Simulation summary

Crystal; Space group; System; Method; Average volume per atom [A^3/atom]; experiment
SrNb2Se6; P-31m, No. 162; -; DFT-PBEsol; 27.1; -
Au5Ge; R32, No. 155; -; DFT-HSE06; 17.6; -
zirconium monotelluride; P-6m2, No. 187; -; DFT-PBEsol; 23.4; volume = 23.68 Å³/atom (diffraction)
zirconium molybdate; C2/m, No. 12; [001] axis strained uniaxially by -1.6%; rev-vdW-DF2; 14.8; unstrained ZrMo2O8 (C2/c): volume = 13.00 Å³/atom (diffraction)
ordered GaAs0.25Sb0.75; I-42m, No. 121; -; revTPSS; 27.2; -
Pd3Cu2In2; R-3m, No. 166; -0.5% equibiaxial strain in (0001); DFT-r2SCAN; 15.7; -
CsZnP; P-6m2, No. 187; [1-100] axis strained uniaxially by -0.8%; r2SCAN+D3(BJ); 27.5; -
ScCoBC; Pmm2, No. 25; -; MACE-MPA-0 (machine-learned potential); 11.0; -
NdMgPO; R-3m, No. 166; -0.8% equibiaxial strain in (11-20); PET-OMat-S (machine-learned potential); 19.1; -
Sc6GeTe3Se2; C2/m; -; HISS; 22.7; -
MgCd2Hg2Se5; I-4m2, No. 119; +0.8% equibiaxial strain in (001); DFT-PBEsol; 28.2; -
YNiSn2; Cmcm, No. 63; -; MACE-MPA-0 (machine-learned potential); 22.4; -